Calculated properties

| Formula | Symmetry | Theory | Volume [Å³/atom] | measured |
|---|---|---|---|---|
| BaLu$_{2}$S$_{4}$ | Pnma, No. 62 | DFT (r2SCAN) | 24.6 | volume 24.44 Å³/atom (293 K, diffraction) |
| CsBe₂UF₈ | R32 | r²SCAN+U | 16.7 | - |
| CsAuS | Cmcm, No. 63 | r²SCAN+rVV10 | 32.2 | - |
| PtAuZn | P2/m, No. 10 | DFT (r2SCAN) | 15.4 | - |
| CdGaAlTe$_{4}$ | I$\bar{4}$, No. 82 | r²SCAN+rVV10 | 32.1 | - |
| LaNi$_{5}$H$_{7}$ | P6$_{3}$mc, No. 186 | DFT (r2SCAN) | 8.2 | - |
| CaCu2ZnAl | Imm2 | DFT (r2SCAN) | 17.4 | - |
| Cu6GeWSe8 | P63mc | DFT (r2SCAN) | 21.7 | - |
| V3Pd5 | Cmmm | DFT (r2SCAN) | 14.6 | - |
| RbHgRu$_{2}$O$_{8}$ | C2/m, No. 12 | DFT (r2SCAN) | 16.3 | - |
| LaPt2 | P6/mmm | DFT (r2SCAN) | 23.0 | LaPt2 (Fd-3m): volume 19.58 Å³/atom (diffraction) |
| NbOIBrCl | C2 | r²SCAN+rVV10 | 27.3 | - |
| UH₄I₅ | I4 | r²SCAN+rVV10 | 35.2 | - |
| CsTlRuO$_{4}$ | I$\bar{4}$, No. 82 | r²SCAN+rVV10 | 27.7 | - |
| FeAuSn$_{2}$ | P$\bar{3}$m1, No. 164 | DFT (r2SCAN) | 20.7 | - |
| ErPtGe$_{2}$ | Immm, No. 71 | DFT (r2SCAN) | 19.0 | volume 18.74 Å³/atom (diffraction) |
| Ca8Pd2Sn | C2/m | DFT (r2SCAN) | 31.1 | - |
| Zr$_{5}$CuIn$_{3}$ | P$\bar{6}$2m, No. 189 | DFT (r2SCAN) | 21.5 | - |
| Ra2LuRuO6 | Fm-3m | DFT (r2SCAN) | 14.7 | - |
| LaNi$_{3}$Pt$_{2}$ | P6/mmm, No. 191 | DFT (r2SCAN) | 16.2 | - |
| ScPtGa$_{5}$ | P4/mmm, No. 123 | DFT (r2SCAN) | 17.3 | - |
| Hf$_{6}$ZnIn$_{2}$ | P$\bar{6}$2m, No. 189 | DFT (r2SCAN) | 21.2 | - |
| V$_{4}$C$_{3}$ | R$\bar{3}$m, No. 166 | DFT (r2SCAN) | 9.7 | - |
| Nb$_{5}$Al$_{3}$B | P6$_{3}$/mcm, No. 193 | DFT (r2SCAN) | 15.9 | - |
| Hf3ZrGe2 | Fmm2 | DFT (r2SCAN) | 19.4 | - |
| Cs3CaSn2Br9 | P-3m1 | r²SCAN+rVV10 | 38.0 | - |
| Y$_{2}$Pt$_{6}$GaB | R$\bar{3}$m, No. 166 | DFT (r2SCAN) | 17.5 | - |
| Pd₇AuTe₂ | I4/mmm | DFT (r2SCAN) | 18.0 | - |
| MgNiAs | P4/nmm, No. 129 | DFT (r2SCAN) | 15.4 | - |
| HfCrAl$_{5}$ | P4/mmm, No. 123 | DFT (r2SCAN) | 17.0 | - |
| C$_{5}$HBrClN$_{3}$S | P2$_{1}$/c, No. 14 | r²SCAN+rVV10 | 14.9 | volume 15.42 Å³/atom (200 K, diffraction) |
| BaAg2GaO4 | I222 | DFT (r2SCAN) | 14.9 | - |